Computed values

compound  space group  system  functional  V/N [A^3/atom]  observed
CuPdSn  I4/mmm  -  PET-OMat-S (machine-learned potential)  17.1  -
silicon dioxide  C2/c  -0.75% uniaxial strain along [100]  PET-OMAD-S+D3(BJ) (machine-learned potential)  13.9  unstrained SiO2 (P3221): volume 13.03 Å³/atom (diffraction)
MgCoGeO4  Imma  +1% biaxial strain in the (010) plane  MACE-MPA-0 (machine-learned potential)  10.9  -
IrRhAl₆  P6̄m2  -  PBEsol  14.2  -
BaSrNiAsO6  P4/nmm  -  PET-OMat-S (machine-learned potential)  12.6  -
AgBiO2  R-3m  +0.5% biaxial strain in the (0001) plane  PBE  19.1  -
Sc₂AlBiO₆  R3  -  MACE-MPA-0 (machine-learned potential)  12.3  -
InAl2Sb3  P1  +3% uniaxial strain along [001]  PET-OMAD-S (machine-learned potential)  31.2  -
NaLi₃H₄  Pmmm  +1.5% biaxial strain in the (100) plane  SevenNet-0+D3(BJ) (machine-learned potential)  8.8  -
B20 ruthenium monosilicide  -  -  r2SCAN  13.0  -
Na₂CoRuO₄  C2/m  +1.6% biaxial strain in the (100) plane  PET-OMat-S (machine-learned potential)  11.3  -
LiAg₂  P6̄2m  -2.4% uniaxial strain along [1-100]  PBE  16.5  -
InLi₃Se₂  Cmme  at 0.5 GPa  MACE-MPA-0 (machine-learned potential)  25.0  -
MgPbS₂  P4̄m2  -  LDA  27.2  -
NaLiNi₂O₄  C2/m  -  PET-OMat-S (machine-learned potential)  9.5  -
antiperovskite La3InO  Pm-3m  -  PBEsol  25.1  -